Calculated properties

Task: estimate the PET-MAD-S 1.6 (machine-learned potential) result for WMoP3N (space group Cm).
Answer: lowest optical phonon at the zone centre (negative if imaginary) 158.5 cm⁻¹

Q: What does r2SCAN give for palladium diarsenide (space group C2/c, monoclinic) (remark: doubtful: it includes the strain energy of another functional's geometry)?
A: The formation energy is -0.34 eV per atom.

Task: estimate the r2SCAN result for EuSn3 (space group Pm-3m) (remark: not the ground state).
Answer: spin polarisation near the Fermi level 21.66 % and largest spin moment on one atom 6.783 μB

Task: estimate the MACE-MPA-0 (machine-learned potential) result for Au₂In (space group I4/mmm, tetragonal).
Answer: lowest optical phonon at the zone centre (negative if imaginary) 67.99 cm⁻¹

Task: estimate the PBE result for LiFePO4 (space group Pnma) (remark: not the ground state).
Answer: magnetic moment 0.57 μB per atom
In the lab, LiFePO4 (Pnma) shows a saturation moment per atom of 0.6286 μB (orthorhombic olivine, single crystal, in a saturating field, 5 K, pulsed-field magnetization).

Q: What does LDA give for Cu6STe5 (space group Pmm2) (+1.5% biaxial strain in the (001) plane, other dimensions held)?
A: The calculated band gap is 0.00 eV.

Task: estimate the PBEsol result for GeSiCSn (space group Pmm2, orthorhombic).
Answer: volume 17.9 Å³ per atom

Task: estimate the PET-OMat-S (machine-learned potential) result for HfTiN₂ (space group P4/mmm, tetragonal) (uniaxial strain ε = -1.6% along [110]) (remark: without LO-TO splitting).
Answer: highest zone-center phonon 580 cm⁻¹

Task: estimate the RPBE result for rutile tungsten(IV) oxide.
Answer: density of states within about 0.2 eV of the Fermi level 0.273 states/eV per atom

Task: estimate the rev-vdW-DF2 result for bismuth antimonate (space group Cmmm, orthorhombic) (+1.6% equibiaxial strain in (001)).
Answer: volume 14.9 Å³ per atom
Measurements on unstrained BiSbO4 (C2/c) find a volume of 12.86 Å³/atom (293 K, diffraction).

Q: What does PBE give for In4TeSe2S (space group Fmm2) (remark: doubtful: it includes the strain energy of another functional's geometry)?
A: The formation energy is -0.36 eV per atom.

Q: What does PET-MAD-S 1.6 (machine-learned potential) give for YRu₃Si₂ (space group P6/mmm, hexagonal) (+1.5% equibiaxial strain in (101̄0))?
A: The energy relative to the unstrained cell is 7.219 meV/atom and the mean in-plane stress, positive in tension is 4.994 GPa.

Task: estimate the revPBE result for Ti₃Ru₅RhAl₃ (space group P4mm, tetragonal) (uniaxial strain ε = +4.5% along [100]).
Answer: density of states within about 0.4 eV of the Fermi level 0.462 states/eV per atom

Task: estimate the GLLB-SC result for a sheet of GeSe (-2% biaxial strain in its plane).
Answer: calculated smallest direct gap 1.586 eV

Task: estimate the revTPSS result for CsLuS₂ (space group R3̄m, rhombohedral).
Answer: electron effective mass 0.40 electron masses

Q: What does PBEsol give for InAl (space group R3̄m, rhombohedral)?
A: The lattice constant a is 3.156 Å, the lattice constant c is 14.64 Å, the density is 5.593 g/cm³, the mean distance to the nearest neighbour is 3.046 Å, the shortest distance from Al to its first shell of neighbours is 3.046 Å and the longest distance from Al to its first shell of neighbours is 3.156 Å.

Task: estimate the r2SCAN result for W₂TiVO₈ (space group Cmm2, orthorhombic).
Answer: volume 10.7 Å³ per atom

Q: What does PBE give for Mn₂SeTe (space group P3m1, trigonal) (cell parameters taken from Zn₂SeTe)?
A: The mean distance to the nearest neighbour is 2.533 Å and the mean distance from the Mn site to its 4 nearest neighbours is 2.588 Å.

Q: What does PBEsol give for Tl₂BiSbTe₄ (space group C2/m, monoclinic)?
A: The volume is 33.1 Å³ per atom.

Task: estimate the rev-vdW-DF2 result for W₄SeTe₇ (space group P3m1, trigonal).
Answer: calculated band gap 0.60 eV

Q: What does RPBE+D3 give for tetragonal BiOCl (space group P4/nmm)?
A: The bulk modulus is 48 GPa.
When BiOCl (P4/nmm) is measured, the bulk modulus is 54 GPa (nanostructure, high-pressure X-ray diffraction).

Q: What does SevenNet-l3i5 (machine-learned potential) give for Nb2S5 (space group C2/m)?
A: The volume is 30.4 Å³ per atom.

Q: What does PBEsol give for Y3Au3Sb4 (space group I-43d) (+2.4% biaxial strain in the (001) plane, other dimensions held)?
A: The electron effective mass is 0.27 electron masses.

Q: What does PBEsol give for rock-salt LaS (space group Fm-3m)?
A: The formation energy is -2.24 eV per atom.
As measured, it has a formation enthalpy of -456 kJ/mol, or -2.363 eV/atom (298 K).